- La2BrF7 [Cm]: r2SCAN+rVV10 net magnetization 0.00 μ_B/atom
- CsAgH$_{2}$ [I4/mcm]: r2SCAN+rVV10 net magnetization 0.00 μ_B/atom
- Li$_{2}$PrIBr$_{2}$ [R3m]: PBEsol, Reuss's bound at 300 K PBEsol Reuss bulk modulus K$_{R}$ at room temperature 31 GPa
- SrSi$_{2}$ [P6/mmm]: DFT (PBE) atomic volume 23.0 A^3/atom; vs observed: SrSi2 (P4332): volume = 23.04 Å³/atom (diffraction)
- LaPdSi$_{3}$ [I4mm]: anisotropic Eliashberg theory in PBEsol T$_{c}$ obtained by solving the anisotropic Eliashberg equations 0.4 K; vs observed: superconducting temperature = 2.6 K (BaNiSn3 type)
- ZrI$_{2}$ [P6$_{3}$/mmc], temperature: 300: Boltzmann equation in PET-MAD, on a structure that the potential relaxed and DFT didn't wave-like tunneling fraction of κ$_{L}$ at room temperature from the Boltzmann transport equation with a machine learning potential 0.0 %, fraction of the scattering of heat-carrying phonons arising from four-phonon (4ph) processes at room temperature in a Boltzmann transport calculation with a machine learning interatomic potential (MLIP) 7 %, Λ$_{50}$ at room temperature (phonon BTE, MLIP) 98.9 nm
- C$_{2}$HN$_{3}$ [Cmc2$_{1}$]: DFT (PBEsol) calculated density 3.24 g/cm^3
- Cs$_{3}$GaS$_{3}$ [C2/m]: DFT (r2SCAN) calculated density 3.77 g/cm^3, energy relative to competing phases -38 meV per atom, cohesion energy 3.30 eV per atom
- Li$_{2}$PdAg$_{2}$ [R$\bar{3}$m]: DFT (r2SCAN) theoretical E$_{g}$ 0.00 eV
- YInSb2O8 [P2/c]: hybrid DFT (HSE06) theoretical E$_{g}$ (direct) 3.68 eV, theoretical band gap in the presence of spin-orbit coupling 3.63 eV, calculated density 6.44 g/cm^3, energy relative to competing phases 16 meV per atom
- Li2MgSnSe4 [I-42m]: r2SCAN+rVV10 calculated density 3.90 g/cm^3, energy relative to competing phases -5 meV per atom, cohesion energy 3.49 eV per atom; vs observed: Li2MgSnSe4 (orthorhombic): density = 3.867 g/cm³ (calculated from X-ray cell)
- YHBr [R$\bar{3}$m], wavelength: 633, thickness: 10: DFT (PBE) reflectivity at 633 nm 30 %, quasi-static Q$_{LSPR}$ (−ε$_{1}$/ε$_{2}$) at 633 nm 0.00, perceptual lightness L* 61, red–green coordinate a* 8, colour coordinate b* -19, chroma in the L*a*b* color space 21
- RaGe$_{2}$Br$_{6}$ [R3]: r2SCAN+rVV10 atomic volume 36.2 A^3/atom
- LaNiP [P$\bar{6}$m2]: r2SCAN+rVV10 atomic volume 19.0 A^3/atom
- HgAlS$_{2}$ [P$\bar{1}$]: r2SCAN+rVV10 calculated density 5.28 g/cm^3, energy relative to competing phases 26 meV per atom, cohesion energy 3.50 eV per atom
- Hg$_{9}$O [R$\bar{3}$m]: r2SCAN+rVV10 hyperbolic bandwidth 0.00 eV, chroma in the L*a*b* color space 7, perceptual lightness L* 80, red–green coordinate a* 4, colour coordinate b* -6, minimum principal-axis plasma energy ħω_p,min 4.44 eV